Calculated properties

HfSn2PtS8 (C2/m, monoclinic), -3% biaxial strain in the (100) plane
functional: DFT (LDA)
calculated lowest direct bandgap: 0.628 eV

Ca3MoO6 (C2/m)
functional: HSE06+BSE
EB of the lowest-lying direct exciton: 1.337 eV
energy of the lowest optically active exciton: 3.054 eV

Nb4MoC2N3 (P-6m2)
functional: DFT-PBEsol
density of states within about 0.2 eV of the Fermi energy: 0.344 states/eV per atom
G_VRH: 203.1 GPa
isotropic Young's modulus in the Voigt–Reuss–Hill (VRH) scheme: 506.4 GPa
elastic stiffness c11: 561.8 GPa
elastic stiffness c12: 243.3 GPa
elastic stiffness c13: 145.3 GPa

Sc2In3N5 (Imm2, orthorhombic)
functional: DD-r²SCANH
calculated lowest direct bandgap: 2.215 eV

RbNaZnS2 (C2/c, monoclinic)
functional: DFT-HSE06
effective mass of electrons: 0.28 mₑ

ScZr4 (I4/m, tetragonal)
functional: DFT-HSE06
formation energy from the elements: 0.08 eV per atom

LiYTe2 (I41/amd)
functional: HSEsol+SOC
effective mass of electrons: 0.30 mₑ

Sc2InGaO6 (P-3m1, trigonal)
functional: DFT-HSE06
calculated lowest direct bandgap: 3.754 eV

MgScZn4 (Pmmm, orthorhombic)
functional: SOGGA11
density of states within about 0.2 eV of the Fermi energy: 0.458 states/eV per atom

BaSnHgO2Cl2 (Cm)
functional: mBEEF
effective mass of electrons: 1.13 mₑ

InAl2P3 (P3m1, trigonal), at 3 GPa
functional: DFT-PBEsol
volume: 21.3 Å3/atom

Ga3PAsSb (C2221)
functional: DFT-PBEsol
formation energy from the elements: -0.26 eV per atom

PbTiO3 (lead titanium oxide) (Imma, orthorhombic)
functional: DFT-HSE06
crystallographic density Dx: 7.701 g cm⁻³
avg. NN distance rNN: 2.032 Å
a: 5.292 Å
b lattice parameter: 5.308 Å
lattice constant c: 9.306 Å
average distance from the Ti site to its 6 nearest neighbors: 1.978 Å
observed: PbTiO3 (P4mm): density 7.96 g/cm³

Ba2CoSi (R3m, rhombohedral)
functional: r²SCAN+rVV10
formation energy from the elements: -0.12 eV per atom

V3Mo5 (P4/mmm), -0.5% biaxial strain in the (001) plane
functional: DFT-HSE06
calculated energy band gap: 0.00 eV

1T-stannic selenide (P-3m1, trigonal)
functional: r²SCAN+D3(BJ)
minimum optical phonon frequency ω_min at the Γ point (imaginary modes negative): 122.7 1/cm
Tr(κL)/3 at room temperature: 6.986 W/m·K
lattice thermal conductivity perpendicular to the c axis at room temperature: 9.746 W/m·K
orientation-averaged phonon thermal conductivity at room temperature for isotopically pure material: 7.118 W/m·K
observed: thermal conductivity 6.9 W/(m K) (single crystal, in the basal plane, 300 K, laser flash)

RuCu3 (I4/mmm, tetragonal)
functional: DFT (LDA)
volume: 11.7 Å3/atom

Si2GeSn (Cm, monoclinic), -1% uniaxial strain along [010]
functional: DFT-HSE06
calculated energy band gap: 0.39 eV

LaMoN2 (P4/mmm, tetragonal)
functional: PET-OMat-S (machine-learned potential)
remark: without LO-TO splitting
highest optical phonon frequency at Γ: 545 1/cm

Nb4Mo (I4/m, tetragonal), -0.5% biaxial strain in the (001) plane
functional: DFT-r2SCAN
minimum optical phonon frequency ω_min at the Γ point (imaginary modes negative): 161.8 1/cm

LaCo2SiGe (I4mm, tetragonal)
functional: DFT-HSE06
calculated energy band gap: 0.00 eV

V2S3Se (Pm, monoclinic)
functional: r²SCAN+rVV10+SOC
density of states within about 0.2 eV of the Fermi energy: 0.357 states/eV per atom
largest atomic spin magnetic moment: 1.210 Bohr magnetons
maximum on-site orbital magnetic moment (absolute value): 0.018 Bohr magnetons

InAl2NP2 (I-4m2, tetragonal)
functional: DFT-PBEsol
elastic stiffness c13: 77.45 GPa
elastic stiffness c33: 106.7 GPa
elastic stiffness c44: 50.97 GPa
Hill-averaged Poisson ratio: 0.305
empirically predicted hardness HV: 6.650 GPa
speed of sound (longitudinal, polycrystalline): 6.386 km s⁻¹

VHf2MoC4 (Pmmm)
functional: rev-vdW-DF2
calculated energy band gap: 0.00 eV

Mg3ZnO4 (C2/m, monoclinic), -0.8% biaxial strain in the (010) plane
functional: rigid-ion Morse (force field)
strain energy per atom: 1.352 meV atom⁻¹
average in-plane stress (σxx + σyy)/2 (tensile > 0): -2.894 GPa

AuSbSe2 (R-3m, rhombohedral)
functional: PET-OMat-S (machine-learned potential)
formation energy from the elements: -0.06 eV per atom

Nb6AlBi (Pm-3)
functional: DFT-PBEsol
density of states within about 0.2 eV of the Fermi energy: 1.302 states/eV per atom

ellisite (Tl3AsS3) (R3m, rhombohedral), on the lattice of Tl3SbS3
functional: optB88-vdW
calculated lowest direct bandgap: 1.350 eV

K2NaVO8 (I-42m, tetragonal)
functional: DFT-PBEsol
elastic stiffness c33: 44.17 GPa
elastic stiffness c44: 3.41 GPa
maximum zone-centre vibrational frequency of the computational cell: 952.6 1/cm
Hill-averaged Poisson ratio: 0.402

Ta5Ni (C2/m, monoclinic)
functional: HSE12s
volume: 16.9 Å3/atom

ZrNb3Pd4Ga4 (Cm, monoclinic)
functional: SG4
remark: doubtful: it includes the strain energy of another functional's geometry
alloy formation enthalpy from the I4mm parent compounds NbPdGa and ZrPdGa: 4.225 meV atom⁻¹

Mg3Hf2TiIr3Al3 (Imm2, orthorhombic), +0.75% biaxial strain in the (001) plane
functional: DFT-r2SCAN
remark: without LO-TO splitting
highest optical phonon frequency at Γ: 387 1/cm